Computed values

PdCo2Pt3Ni2 (space group P4mm) by DFT (PBE) → net magnetic moment μ 0.82 μ_B/atom
CrTiCN (space group Cm) by MACE-MPA-0 (machine-learned potential) → formation enthalpy -0.78 eV per atom
HfTa₂MoC₄ (space group R3m), under uniaxial strain of +1.5% in the [11̄00] direction by DFT (r2SCAN) → average volume per atom 11.3 A^3/atom
Hf₄TiCN₄ (space group R3m) by DFT (PBE) (remark: doubtful: it includes the strain energy of another functional's geometry) → formation enthalpy -1.73 eV per atom
TaMoCo₆ (space group P4/mmm), under 7.5 GPa by PET-OMat-S (machine-learned potential) → average volume per atom 11.4 A^3/atom
Pb₂SnTiO₆ (space group R3m), ε = +1.6% along [0001], all other strain components zero by DFT (PBE) → mean nearest-neighbour distance 2.080 Å, shortest Sn–X distance (X in the first shell) 2.037 Å, longest Sn–X distance (X = first-shell neighbor) 2.162 Å
ZrCr₂N₃ (space group Immm) by r²SCAN+rVV10 → calculated electronic band gap 0.00 eV
hexagonal molybdenum phosphide by DFT (PBEsol) → Debye temperature from elastic wave velocities 604.1 K [experimental value: Debye temperature = 573 K (hexagonal WC-type, single crystal, calorimetric, specific heat)]
PtSSe (space group P3m1) by DFT-LDA → formation enthalpy -0.44 eV per atom
Sn6C5Ge (space group R3) by DFT (PBEsol) → formation enthalpy 0.75 eV per atom
simple cubic bismuth by DFT (PBE) → theoretical density 9.848 g cm⁻³, mean nearest-neighbour distance 3.278 Å, unit-cell edge length a 3.278 Å, average distance from the Bi site to its 6 nearest neighbors 3.278 Å [experimental value: Bi (phase not stated): density = 9.8 g/cm³ (solid phase)]
AuAgTl6 (space group R-3m) by DFT (r2SCAN) (remark: doubtful: it includes the strain energy of another functional's geometry) → formation enthalpy 0.10 eV per atom
β-tetraphosphorus pentasulfide, under 3 GPa by hybrid DFT (HSE06) → calculated electronic band gap 2.95 eV
Al₂GaP₂As (space group P3m1), -1.5% (101̄0) biaxial strain by DFT-LDA → conduction-band effective mass 0.34 m_e
calcium carbonate (space group Pnma), +0.8% (001) biaxial strain by DFT (r2SCAN) → longest C–X distance (X = first-shell neighbor) 1.296 Å, strain along the (001) plane normal -1.232 %
Mo₂NbN₃ (space group P6̄) by DFT (r2SCAN) → theoretical density 8.188 g cm⁻³, mean nearest-neighbour distance 2.036 Å, unit-cell edge length a 5.146 Å, cell parameter along the c axis 2.891 Å, d_avg (Mo site to first-shell neighbours) 2.093 Å
Co₂PtNiSi₄ (space group Pm), [100], [010] shear strain component = +4.5% by DFT (PBE) → DOS within ~0.2 eV of EF 0.278 states/eV per atom, E_strain 9.648 meV per atom, shear stress τ 5.328 GPa
HfTaNb4N6 (space group P3m1) by DFT (PBE) → DOS within ~0.4 eV of EF 0.242 states/eV per atom
PbSi₂N₄ (space group Pm) by DFT (PBEsol) (remark: doubtful: it includes the strain energy of another functional's geometry) → formation enthalpy -0.23 eV per atom
Al₂TaPO₈ (space group P2) by DFT (r2SCAN) → formation enthalpy -2.86 eV per atom
YAl4N5 (space group R-3m) by SevenNet-0 (machine-learned potential) → isotropic shear modulus μ (Hill approximation) 80.83 GPa, modulus of elasticity (Hill average) 216.7 GPa, c11 347.4 GPa, c12 176.7 GPa, c13 110.6 GPa, c33 565.2 GPa
CaTiCd₄Sb₄ (space group P2/m) by RPBE → net magnetic moment μ 0.19 μ_B/atom
Sr₂RuHfO₆ (space group P4/mmm) by hybrid DFT (HSE06) → calculated electronic band gap 0.00 eV
NbMo₃N₄ (space group P6̄m2), P6̄m2 ordered phase, 6% dissimilar pairs by DFT (PBEsol) → DOS within ~0.4 eV of EF 0.444 states/eV per atom
SnSi₅ (space group P6̄m2), constrained to the GeSi₅ lattice by DFT (r2SCAN) → mean nearest-neighbour distance 2.331 Å, average distance from the Sn site to its 4 nearest neighbors 2.468 Å
HfTi₄V₂N₇ (space group R3m) by DFT (PBE) → average volume per atom 9.7 A^3/atom
Cd2Zn3O5 (space group R3m) by MACE-MPA-0 (machine-learned potential) → average volume per atom 14.1 A^3/atom
LaScSi2O7 (space group C2), at 16 GPa by DFT (PBE) → conduction-band effective mass 2.21 m_e
NaCu₃OS (space group R3m) by PBE+U+D3 → softest optical mode frequency at q = 0 (negative if unstable) 74.40 cm⁻¹
Ba₂TiVS₆ (space group P3̄m1) by DFT (PBE) → average volume per atom 22.8 A^3/atom
InAl2Sb3 (space group P1), +1.5% uniaxial strain along [001] by DFT (PBE) (remark: doubtful: it relaxed to a cell whose proportions differ from the given one's by over 8%) → conduction-band effective mass 0.04 m_e
ordered W₀.₅Mo₀.₅S₂, freestanding sheet, isotropic in-plane strain of +0.75% by RPBE → ionization energy 5.56 eV